Calculated properties

According to AM05, Au3Mg in I4/mmm (+1% uniaxial strain along [001]) has a N(E) within ~0.2 eV of E_F of 0.301 states/eV per atom and a ⟨v_F⟩ of 11.32 10⁵ m/s.
According to DFT (PBEsol), Mn5Pt in #65 has a N(E) within ~0.4 eV of E_F of 0.998 states/eV per atom and a largest on-site spin moment of 2.526 μ_B.
At the HSE12 level, bismuth telluride in #5 shows a computed E_g^dir of 0.969 eV and a m_h* (harmonic average over directions) of 0.387 mₑ. In the lab, Bi2Te3 (R-3m) shows a smallest direct gap of 0.18 eV and a hole mass of 0.21 m_e (300 K).
At the DFT (PBEsol) level, Zn3Sn3Se4Te2 in #12 shows a volume of 24 Å^3/atom.
At the optB88-vdW level, InAlTe2 in R-3m shows a N(E) within ~0.2 eV of E_F of 0.146 states/eV per atom, an arithmetic mean of the Voigt and Reuss shear moduli of 18.40 GPa, a Hill-averaged Young's modulus of 47.33 GPa, a C11 of 70.12 GPa, a C12 of 28.97 GPa and a C13 of 25.38 GPa.
At the SCAN0 level, SrInAlS4 in P4/nbm shows a computed band gap of 4.3 eV.
According to DFT (r2SCAN), CrTe2F in R-3m has a formation energy from the elements of -0.7 eV atom⁻¹.
According to PET-MAD-S 1.6 (machine-learned potential), ordered AgGaSe0.25S0.25Te1.5 in #6 has a min. optical phonon freq. at Γ (imag. as negative) of -34.62 cm-1.
At the revPBE0 level, ordered Cd0.25Mg0.75S0.75Se0.25 in #25 shows a computed band gap of 4.2 eV.
At the r2SCAN-L level, Se in Pm-3m (at 1.5 GPa) shows a volume of 22 Å^3/atom. When Se (P21/c) at ambient pressure is measured, the volume is 29.25 Å³/atom (150 K, diffraction).
At the DFT (PBEsol) level, UNi2P2 in I4/mmm (+1.5% uniaxial strain along [110]) (remark: doubtful: the average over energy may be far from the value at the Fermi level itself, and can even change the other way) shows a N(E) within ~0.2 eV of E_F of 1.320 states/eV per atom.
At the SCAN level, Y2Sc2BiSe3 in #65 shows a N(E) within ~0.2 eV of E_F of 0.471 states/eV per atom.
At the SevenNet-l3i5 (machine-learned potential) level, TiRhCu4 in F-43m shows a formation energy from the elements of -0.2 eV atom⁻¹.
According to evGW0@r2SCAN, Na2Se5 in #12 (+1.5% shear strain between [001] and [010]) has a computed E_g^dir of 1.852 eV and a 50th-percentile optical transition energy of 3.705 eV.
According to HISS, C4H12I2CuN20 in #104 has a largest on-site spin moment of 0.773 μ_B.
According to HISS, HfPdCu in I4mm (-1.5% biaxial strain in the (110) plane) has a N(E) within ~0.2 eV of E_F of 0.259 states/eV per atom, a ⟨v_F⟩ of 7.063 10⁵ m/s, a strain energy E_s of 8.647 meV per atom and an avg. in-plane stress (+ = tension) of -5.994 GPa.